Computed values

Within DFT (PBE), the H_i[0] defect in C3GeSi3Sn (space group R3m) (32-atom cell, μ_i = μ_i(pure element)) (remark: doubtful: it includes the strain energy of another functional's geometry) is found to have a defect formation enthalpy ΔH_f of 0.51 eV.
Within DFT (PBEsol), BiSbSe4Tl2 (space group C2/m) is found to have a formation energy per atom of -0.38 eV/atom.
the Ca2GeSiSr2(100) surface (space group Pmn21) (9.8 Å thick layer) was studied in DFT (PBE) (remark: doubtful: it includes the strain energy of another functional's geometry), where its γ_surf equals 0.82 J m⁻².
the rocksalt ClLi(110) surface (14.3 Å thick layer) was studied in r2SCAN meta-GGA (remark: doubtful), where its mean nearest-neighbour distance equals 2.449 angstrom and its minimum interatomic distance equals 2.357 angstrom.
Within r2SCAN meta-GGA, the (110) facet of tetrataenite (FeNi) (5.2 Å thick layer) is found to have an electron work function of 4.66 eV.
Within r2SCAN meta-GGA, Ge5Sn3 (space group P-43m) is found to have a calculated density of 5.479 g cm⁻³, a mean nearest-neighbour distance of 2.559 angstrom, an a of 6.018 angstrom and an average distance between Sn and its 4 nearest neighbours of 2.640 angstrom.
NbP2 (space group C2/m) was studied in DFT (PBEsol), where its minimum interatomic distance equals 2.205 angstrom.
MnP-type GeNi was studied in DFT-LDA, where its volume equals 12.7 Å^3/atom. Experiment gives GeNi (Pnma) a volume of 13.40 Å³/atom (diffraction).
Within r2SCAN meta-GGA, MoP3TaW (space group Amm2) is found to have a formation energy per atom of -0.70 eV/atom.
Within HSE06+D3(BJ), In substituting for Ge in Ge3Si3N8 (space group R3) (1 in 6) (remark: doubtful) is found to have a calculated maximum bandgap in the neighbourhood of the Fermi energy of 3.167 eV, a cell spin magnetic moment of 0.997 μB and a maximum atom-resolved spin moment of 0.438 μB.
Within MACE-MPA-0 (machine-learned potential), the Va_N[0] defect (site 1 of 2) in InN3Sc2 (space group Immm) (in-plane biaxial strain of +2.4%, (001) orientation (pseudocubic {110}), 30-atom simulation cell, elemental phases as reference) is found to have a defect formation enthalpy ΔH_f of 2.34 eV.
the β-Co(001) surface (10.4 Å thick layer) was studied in DFT (PBEsol), where its γ_surf equals 2.97 J m⁻². Experiment gives Co (Fm-3m) a mean surface energy of 1.95 J/m² (solid at melting point).
The (111) surface of LaB6 (space group Pm-3m) (9.5 Å film) was studied in r²SCAN+rVV10, where its electron work function equals 4.11 eV. When it is measured, the work function is 2.9 eV (single crystal, (111) face, thermionic and retarding methods).
A neutral B interstitial in CoAu3 (space group Pm-3m) (32-atom cell) was studied in DFT (PBEsol), where its largest displacement of a host atom equals 0.173 angstrom.
Within PET-MAD-S 1.6 (machine-learned potential), Cd2Al4Se3S5 (space group Cm) is found to have a volume of 20.7 Å^3/atom.
Within DFT (PBE), the Li_Mg defect in InMg (space group Cmmm) (-2% equibiaxial strain in (110) ∥ cubic {100}, replacing 1 in every 16) is found to have a N(E) within ~0.4 eV of E_F of 0.407 states/eV per atom.